First-principles data

r2SCAN meta-GGA predicts that the NiAs-type MgSe (20-23) surface has a surface energy of 0.65 J m⁻². spin-polarised G0W0@r2SCAN (with r2SCAN+U's spin-orbit coupling added) gives CoScCrO4 (Imma) (start: r²SCAN) a fundamental gap from one-shot GW on top of r2SCAN with SOC included of 2.70 eV, an exchange splitting of the conduction band edge from G0W0 on top of r2SCAN including spin-orbit coupling of 0.60 eV and a r2SCAN+G0W0+SOC separation between the conduction band edge and the lowest unoccupied d state of 0.00 eV. HSE06 hybrid DFT gives Ca2Hf3O8 (P-1) a calculated minimum vertical gap between the valence and conduction bands of 5.61 eV and a mass density of 7.21 g/cm^3. r2SCAN+rVV10 predicts that the Ca3TeSeS (01-11) surface (P3m1) has a surface energy of 0.75 J m⁻². Measurements on MgZnO2 (alloy, P63mc) find a band gap of 4.5 eV (film). HSE06 hybrid DFT gives MgZnO2 (Pmc2_1) a calculated minimum vertical gap between the valence and conduction bands of 3.84 eV, a mass density of 4.26 g/cm^3 and an energy relative to the most stable decomposition products of 40 meV atom⁻¹. r2SCAN meta-GGA gives the (10-14) surface of Lu27In7ZrN35 (R3) a surface energy of 1.73 J m⁻². the study of a defect (r2SCAN+rVV10, against HSE06's band edges, with one trapped carrier's self-interaction removed) predicts that the point defect Pb_Bi in La3Bi5O8I8 (P4mm) has a defect formation energy at mid-gap under the most favorable growth conditions of 0.66 eV. Experimentally, BiO2 (C2/c) has an optical gap of 2.0 eV (at an unstated temperature). r2SCAN meta-GGA predicts that BiO2 (C2/c) has a calculated energy band gap of 1.64 eV. r2SCAN meta-GGA gives Rb3Er2SbS6 (C2/m) a mass density of 4.63 g/cm^3 and an energy relative to the most stable decomposition products of 28 meV atom⁻¹. r2SCAN meta-GGA predicts that La2PbBi (Cmcm) has a bulk elastic modulus of 51 GPa. r2SCAN meta-GGA gives Ba6ZnSnON (P2) a largest atomic magnetic moment of 0.52 Bohr magnetons, a saturation magnetization of 0.00 T and an E(lowest non-FM order) − E(FM) of -95 meV per magnetic atom. r2SCAN meta-GGA predicts that the Ta2W4PdAu (001) surface (Pmma) (remark: on (001), next to Au and Pd) has an adsorption energy ΔE_ads of H2O dissociated into neighboring fragments, calculated with r2SCAN of 0.16 eV. r2SCAN+rVV10 predicts that Al4Sb2Te2Se (Cc) has a cell volume per atom of 29.6 Å³/atom. r2SCAN meta-GGA predicts that the (10-11) surface of PbGe51 (R3) has a surface energy of 0.88 J m⁻². DFT (PBEsol) gives Ta9Sn3N4 (P-31m) a mass density of 13.58 g/cm^3, an energy relative to the most stable decomposition products of 89 meV atom⁻¹ and an electronic density of states at the Fermi level N(EF) of 0.33 per eV per atom. r2SCAN meta-GGA predicts that Pt2SnGe (Pmmn) has a net spin moment of 0.00 Bohr magnetons per atom. r2SCAN meta-GGA predicts that Mo2Pt (C2/m) has a bulk elastic modulus of 280 GPa. r2SCAN meta-GGA predicts that Y2O2Te (Pnma) has an enthalpy of formation of -3.07 eV atom⁻¹. HSE06+D3 gives Bi2O(SeO3)(SeO4) (P-1) a cell volume per atom of 14.7 Å³/atom. HSE06 with spin-orbit coupling where it matters, averaged at 300 K, over all directions gives CuAl2AsSe2 (I-4m2) an average effective mass of holes with the HSE06 hybrid functional of 0.84 mₑ. r2SCAN meta-GGA predicts that NiIrGa3 (P3m1) has a net spin moment of 0.00 Bohr magnetons per atom. r2SCAN+rVV10 predicts that the GeI2 (11-20) surface (P6_3/m) (remark: perhaps lowered by a distortion) has a surface energy of 0.05 J m⁻². r2SCAN+rVV10 predicts that the (110) surface of Cd14SiTe16 (I-42m) (remark: perhaps lowered by a distortion) has a surface energy of 0.52 J m⁻². HSE06 hybrid DFT gives LiBiSc2Mo6O24 (P2_1) a calculated minimum vertical gap between the valence and conduction bands of 2.53 eV. r2SCAN meta-GGA predicts that the (001) surface of CsLa4Zn2GeAsO5 (P21/m) has a WF of 1.63 eV. r2SCAN+rVV10 predicts that Ga7As5Se3 (P213) has a cell volume per atom of 23.2 Å³/atom. r2SCAN meta-GGA predicts that the Sr4Ca2Hf3O10S2 (100) surface (P2_1/c) has a surface energy of 0.46 J m⁻². r2SCAN meta-GGA predicts that Gd5Bi3O12 (Im-3m) (remark: the magnetic order is undecided) has a largest atomic magnetic moment of 6.90 Bohr magnetons, a saturation magnetization of 0.25 T and an E(lowest non-FM order) − E(FM) of -1.6 meV per magnetic atom. HSE06 hybrid DFT predicts that BaAl2As2 (P6_3/mmc) has a calculated minimum vertical gap between the valence and conduction bands of 1.02 eV and a calculated SOC-corrected band gap of 0.23 eV. RPBE predicts that the Lu2Tc3Ge (0001) surface (P6_3/mmc) has a DFT (RPBE) adsorption energy for N* of -0.86 eV, a DFT (RPBE) adsorption energy for O* of -0.78 eV and a difference in energy of adsorption (N minus O) at the GGA-RPBE level of -0.08 eV. HSE06 hybrid DFT predicts that Nd2Ge3O9 (P-1) (remark: 4f levels left out) has a calculated minimum vertical gap between the valence and conduction bands of 5.14 eV. r2SCAN+rVV10 predicts that TiCd3 (P-6m2) has a mass density of 8.07 g/cm^3, an E_coh per atom of 2.21 eV atom⁻¹ and an electronic density of states at the Fermi level N(EF) of 0.412 per eV per atom.